Computed values

antifluorite K2Se (Fm-3m) / HSE06 / formation energy -1.20 eV atom⁻¹; vs measured: formation enthalpy = -373 kJ/mol (CaF2 structure (C1), 298 K)
hexagonal GaSe (P-6m2) / r²SCAN+rVV10 / volume 24.6 A^3/atom; vs measured: volume = 24.14 Å³/atom (diffraction)
trigonal PdAg3F2 (P-3m1) / a learned potential, on a structure that the potential relaxed and DFT didn't / V_MLIP (MLIP-relaxed geometry, not DFT-relaxed) 13.97 A^3/atom / formation energy from a machine-learning potential on its own relaxed structure without DFT relaxation -0.616 eV atom⁻¹ / machine-learned force field energy above the hull of competing phases (MLFF-optimised geometry, not optimised by DFT) 103 meV/atom
rhombohedral Nb2Ca7O12 (R32), (01-12) face / r2SCAN (remark: on (01−12), nearest to Ca and O) / DFT-r2SCAN reaction barrier for H2 dissociation from the adsorbed molecular precursor 0.07 eV / energy of the H2 dissociation transition state with the r2SCAN functional -0.11 eV
PbSn3(PO4)4 (P21) / r2SCAN / self-trapping energy E_ST for electrons 1.31 eV / electron polaron level depth (E_CBM − ε_pol) 3.19 eV / Sn-site electron polaron level below the conduction band edge 3.19 eV
monoclinic Cu2SiS3 (Cc) / r2SCAN / bulk elastic modulus 89 GPa
hafnon (HfSiO4) / PBEsol / volume 10.8 A^3/atom; vs measured: volume = 10.73 Å³/atom (diffraction)
orthorhombic ThLa2 (Immm) / r²SCAN+rVV10 / calculated density 8.37 g/cm³ / energy above the convex hull of competing phases 50 meV/atom / cohesive energy per atom 4.89 eV atom⁻¹ / DOS(E_F) 1.72 per eV per atom
trigonal V2SnI6 (P-31m) / r²SCAN+rVV10 / bulk elastic modulus 33 GPa
triclinic TcSn7Ag15BSe8S16 (P1) / r²SCAN+rVV10 / max. atomic moment 3.11 μB / saturation magnetisation μ_0M_s 0.00 T / energy gain of the FM state over the most stable alternative spin configuration -6 meV per magnetic atom
orthorhombic NbO5As (Pna21) / r2SCAN / bulk elastic modulus 56 GPa
monoclinic Ge4Se7F2 (C2) / HSE06 / calculated minimum vertical gap between the valence and conduction bands 2.72 eV